orthorhombic CdAu (Cmcm) / DFT-r2SCAN / volume: 19 Å³ per atom [measured: CdAu (Pm-3m): volume 18.30 Å³/atom (diffraction)]
tetragonal MnCuK₂F₆ (P4/mmm) / r2SCAN+U / density: 3.76 g/cm³ / states at Fermi level: 0.195 per eV per atom
cubic PaON (F4̄3m) / r2SCAN+rVV10 / calculated least direct gap: 2.61 eV
AsBrCl4 (P-43m) / r2SCAN+D4 / net moment: 0.0 μB per atom
NiFeCrO4 (Imma) / r2SCAN+U / volume: 10 Å³ per atom
V3Ga2B4 (P-3m1) / DFT-PBE / density: 5.82 g/cm³ / cohesive energy: 5.73 eV/atom / states at Fermi level: 0.56 per eV per atom
cubic BiTlCs₂F₆ (Fm3̄m) / DFT-r2SCAN / volume: 23 Å³ per atom [measured: volume 23.01 Å³/atom (diffraction)]
tetragonal NiMn₂P (P4/nmm) / r2SCAN+rVV10 / largest atomic moment: 3.41 μB / magnetisation: 0.41 T / size of the spin polarisation at Fermi level: 5 % / lead of parallel spins over the best other order: -104 meV per magnetic atom
cubic OsCr₂Si (F4̄3m) / DFT-r2SCAN / density: 10.49 g/cm³ / energy above competing phases: 63 meV/atom / cohesive energy: 5.11 eV/atom / states at Fermi level: 0.60 per eV per atom
BaPbSiO3(SeO3) (P1) / an optimally tuned hybrid (PBE-based, with a spin-orbit correction) / calculated excess of the least direct gap over the band gap, by the optimally tuned hybrid: 0.29 eV
monoclinic GeSiH₂Cl₆ (Cm) / r2SCAN+rVV10 / volume: 26 Å³ per atom
orthorhombic Ru₂CuLiO₆ (Immm) / DFT-r2SCAN / density: 6.14 g/cm³ / energy above competing phases: 31 meV/atom / cohesive energy: 4.73 eV/atom / states at Fermi level: 0.20 per eV per atom
tetragonal GaMgTh (I4/mmm) / DFT-r2SCAN / energy of formation: -0.4 eV per atom
orthorhombic Au₇Pd₂P (Cmmm), spin-unpolarized / DFT-r2SCAN / volume: 17 Å³ per atom
monoclinic Co₄Rb₃O₈ (C2) / r2SCAN+U / volume: 17 Å³ per atom
monoclinic Ga₂Sr₃P₄ (C2/c) / DFT-r2SCAN / density: 3.89 g/cm³ / energy above competing phases: -13 meV/atom / cohesive energy: 3.79 eV/atom [measured: density 3.931 g/cm³ (monoclinic, single crystal, 200 K, X-ray density)]
Zr4N5 (I4/m) / DFT-r2SCAN / shear modulus: 128 GPa / Young's modulus: 319 GPa
orthorhombic AcYS₃ (Pnma) / DFT-r2SCAN / density: 5.57 g/cm³ / energy above competing phases: 21 meV/atom / cohesive energy: 5.78 eV/atom
trigonal Sn₂CaP₂ (P3̄m1) / DFT-r2SCAN / volume: 26 Å³ per atom
cubic Zn₂NiLi (Fm3̄m) / DFT-r2SCAN / net moment: 0.0 μB per atom
Ba2TaO3N (I4mm) / DD-r2SCANH with spin-orbit coupling / calculated band gap: 2.9 eV
LiSi2N3 (Cmc21) / DFT-r2SCAN / bulk modulus: 169 GPa
ThAs (Fm-3m) / r2SCAN+rVV10 / energy of formation: -1.6 eV per atom
Ca2BeP2 (Pnma) / DFT-HSE06 / calculated band gap: 0.8 eV
trigonal Li₂HfF₆ (lithium hexafluorohafnate) (P3̄1m) / DFT-HSE06 / calculated least direct gap: 10.03 eV
BaZn(CO3)2 (R-3) / PBE0 / calculated least direct gap: 6.76 eV / density: 4.27 g/cm³ / energy above competing phases: 21 meV/atom
monoclinic GaY₂Na₃O₆ (C2/m) / DFT-r2SCAN / density: 4.52 g/cm³ / energy above competing phases: 80 meV/atom / cohesive energy: 5.25 eV/atom
orthorhombic Li₄RbF₅ (Cmmm) / r2SCAN0 / calculated band gap: 11.0 eV
trigonal Mn₂CaSb₂ (P3̄m1) / r2SCAN+rVV10 / energy given off on taking up N2: 2.20 eV per molecule
Ga4B6O15 (R3) / G₀W₀@r2SCAN / calculated excess of the least direct gap over the band gap by G0W0, before the exciton: 0.32 eV
Y(CN2)I (Pmmn) / r2SCAN+rVV10 / volume: 22 Å³ per atom
trigonal Pb₂TeBr₂ (P3̄m1) / r2SCAN+rVV10 / density: 6.71 g/cm³ / cohesive energy: 3.13 eV/atom